Calculated properties

When Cs1 In1 Te2 [C2/c, No. 15] is calculated with r²SCAN+rVV10, the atomic volume is 42.9 Å3/atom. Measurements on it find a volume of 42.56 Å³/atom (293 K, diffraction). When NaV2O4 [C2/c] is calculated with revPBE+D3, the vL is 5.93 km s⁻¹, the transverse elastic wave velocity is 3.28 km s⁻¹ and the Debye temperature is 431 K. When Heusler Ni₂MnSn is calculated with rVV10, the formation energy per atom is -0.10 eV/atom. Measurements on it find a formation enthalpy of -118.8 kJ/mol (298 K, direct reaction calorimetry). We ran G0W0 and the Wannier-Mott model, for the lowest exciton, which may be dark or indirect on Cd2 Sb2 Sr1 [P3̄m1, No. 164] (after r2SCAN+rVV10 structural relaxation) (remark: with the binding by the Wannier–Mott model) and found that its computed optical bandgap is 0.67 eV. We ran r²SCAN+rVV10 on Be [P6₃/mmc, No. 194] and found that its bulk elastic modulus is 125 GPa. As measured, Be (P63/mmc) has a bulk modulus of 112 GPa (polycrystal, 298 K). When Nb₂AlC MAX phase [P6₃/mmc, No. 194] is calculated with revTPSS, the formation energy per atom is -0.59 eV/atom. When Pb [Fm-3m] is calculated with rev-vdW-DF2, the G_iso is 11.9 GPa, the E_iso is 32.7 GPa, the Poisson coefficient ν in the isotropic approximation is 0.373, the c11 is 51.1 GPa, the c12 is 39.1 GPa and the c13 is 39.1 GPa. Measurements on it find a shear modulus of 5.59 GPa (293 K, typical value), a Young's modulus of 16 GPa (thin rod), a Poisson's ratio of 0.44 (fcc), a C11 of 48.5 GPa (single crystal) and a C12 of 41.4 GPa (single crystal, 293 K, isothermal). When Ba3 Se7 Th1 [Imm2, No. 44] (after r2SCAN+rVV10 structural relaxation) is calculated with HSE06 with spin-orbit coupling, the computed bandgap energy is 1.71 eV. When CsGeB3O7 [Pna21] (on the r2SCAN structure) is calculated with G₀W₀@HSE06, the computed smallest valence-to-conduction band separation at the same k-point is 8.72 eV. As measured, it has a band gap of 5.76 eV. We ran HSE06 on Li2EuGeS4 [I-42m] and found that its atomic volume is 20.8 Å3/atom. When Cs1 Se3 Y1 Zn1 [Cmcm, No. 63] is calculated with HSE06, the atomic volume is 30.8 Å3/atom. In the lab, it shows a volume of 29.82 Å³/atom (153 K, diffraction). We ran r²SCANh on Ba2 O11 Te2 V2 [P2₁/m, No. 11] and found that its computed smallest valence-to-conduction band separation at the same k-point is 4.41 eV. We ran HSEsol on Au1 I3 Rb1 [C2/m, No. 12] and found that its computed bandgap energy is 1.27 eV. Experiment gives it a band gap of 1.11 eV (distorted double perovskite, monoclinic, powder absorption spectroscopy). When Ba1 O5 Si2 [Pnma, No. 62] is calculated with RPBE (remark: of the electrons alone, at long wavelengths), the refraction index is 1.63 and the Δn is 0.0283. Experiment gives it a refractive index of 1.617 (sanbornite (β, orthorhombic), at 589 nm, single value for biaxial crystal). We ran r²SCAN+D4 on Ca1 Cu1 O7 P2 [P2₁/c, No. 14] and found that its local spin moment on Cu is 0.72 μB. When orthorhombic K₂SO₄ is calculated with RPBE, the ω_max(Γ) with LO-TO splitting is 1116 1/cm. We ran revPBE+D3 on RbClO3 [R3m] and found that its atomic volume is 18.8 Å3/atom. Experimentally, RbClO3 (R3m) has a volume of 17.51 Å³/atom (diffraction). When monoclinic GaTe is calculated with r²SCANh, the electronic dielectric constant is 7.41. When it is measured, the electronic permittivity is 6.2. We ran RPBE on NaYbS2 [R-3m] and found that its a-axis lattice constant is 4.019 Å and its unit-cell parameter c is 20.258 Å. In the lab, it shows a = 3.904 Å (tabulated as the in-plane octahedron edge). We ran r²SCAN0 on Hg3Se2Br2 [C2/m] (on the r2SCAN+rVV10 structure) and found that its computed smallest valence-to-conduction band separation at the same k-point is 3.37 eV. Experimentally, Hg3Se2Br2 (C2/m) has a band gap of 2.22 eV (direct). When hexagonal LaBr3 [P63/m] is calculated with HSE06, the formation energy per atom is -2.24 eV/atom. In the lab, LaBr3 (P63/m) shows a formation enthalpy of -904.3 kJ/mol (298.15 K, quoted from Cordfunke and Konings' critical assessment). When Ba3 Ge1 S5 [Pnma, No. 62] is calculated with r²SCAN+D4, the atomic volume is 27.6 Å3/atom. In the lab, it shows a volume of 27.49 Å³/atom (296 K, diffraction). We ran r²SCAN+D3 on rocksalt VN [Fm3̄m, No. 225] and found that its a-axis lattice constant is 4.128 Å. When VN (Fm-3m) is measured, a = 4.1 Å (fcc). We ran r²SCAN0 on LiSrAlF6 [P-31c] and found that its formation energy per atom is -3.97 eV/atom.